At the r2SCAN level, VZn2 [P6/mmm] (on the lattice of VCu2) shows a net magnetic moment of 0.60 μB/atom.
At the rVV10 level, Ta<sub>6</sub>Te<sub>3</sub>S [Amm2, No. 38] (uniaxially strained by -2% along [010]) shows a lowest optical phonon at the zone centre (negative if imaginary) of 43.73 cm⁻¹.
According to PBEsol, Ga<sub>2</sub>SeTe<sub>2</sub> [Cc, No. 9] has a hole mass (harmonic mean over directions) of 0.327 m_e, a shear modulus (Hill average) of 17.97 GPa, a Young's modulus (Hill average) of 44.04 GPa, a Poisson's ratio (Hill average) of 0.225 and a longitudinal speed of sound in a polycrystal of 3.055 km/s.
According to SCAN, CaMgPd6 [P4/mmm] (remark: doubtful: it includes the strain energy of another functional's geometry) has a formation energy of -0.50 eV/atom.
According to GLLB-SC, Ag<sub>2</sub>B<sub>2</sub>TeS<sub>2</sub>Se [C2, No. 5] (under biaxial strain of +3.6% in the (001) plane) has a computed smallest direct gap of 2.254 eV.
At the optB88-vdW level, rock-salt NbC [Fm-3m] (+1.5% uniaxial strain along [111]) (remark: without LO-TO splitting) shows a highest zone-center phonon frequency of 500 cm-1. As measured, unstrained NbC (Fm-3m) has a zone-centre TO phonon of 17 THz (zone-centre optical mode, TO and LO not distinguished).
At the SCAN+rVV10 level, Al8P3As4Sb [Pm] shows a formation energy of -0.56 eV/atom.
According to PET-OMAD-S (machine-learned potential), ZnAlPSe [R3m, No. 160] (under biaxial strain of +0.8% in the (0001) plane) has an energy relative to the unstrained cell of 1.320 meV/atom and a mean in-plane stress, positive in tension of 1.215 GPa.
At the PBEsol+U level, Sm<sub>2</sub>Rh<sub>6</sub>BC [Fm-3m, No. 225] (remark: doubtful: the cells may be in different spin or electronic states, so their differences needn't come from the stated change) shows a net magnetic moment of 1.02 μB/atom.
At the PET-OMAD-S (machine-learned potential) level, MgSnPSb [I2<sub>1</sub>2<sub>1</sub>2<sub>1</sub>, No. 24] (remark: without LO-TO splitting) shows a highest zone-center phonon frequency of 328 cm-1.
According to BEEF-vdW, TiNb [Fd-3m] (remark: without LO-TO splitting) has a highest zone-center phonon frequency of 224 cm-1.
According to HISS, SrAl<sub>2</sub>HfO<sub>6</sub> [R3, No. 146] has an elastic constant C33 of 283.2 GPa, an elastic constant C44 of 87.36 GPa, a Poisson's ratio (Hill average) of 0.252, a longitudinal speed of sound in a polycrystal of 6.955 km/s, a transverse speed of sound in a polycrystal of 4.004 km/s and an elastic Debye temperature of 606.1 K.
According to r2SCAN-L, MgZn<sub>2</sub>O<sub>3</sub> [I4/mmm, No. 139] (under biaxial strain of +1.5% in the (001) plane) has a computed band gap of 1.80 eV. Experimentally, MgZn2O3 (alloy, P63mc) has a band gap of 3.99 eV (film, optical transmission).
At the PBEsol+DMFT level, VWPt6 [P-6m2] shows a largest lasting moment of a d shell in the paramagnet of 0.644 μB, a largest instantaneous moment of a d shell of 1.977 μB and a mass enhancement of the quasiparticles of 1.304.
According to r2SCAN, InPb [P4/mmm] (on the lattice of InSn) has a density of states within about 0.2 eV of the Fermi level of 0.446 states/eV per atom and a mean Fermi velocity of 12.14 10⁵ m/s.
According to PBEsol, TiZnGe [P-6m2] has a lowest optical phonon at the zone centre (negative if imaginary) of 66.85 cm⁻¹.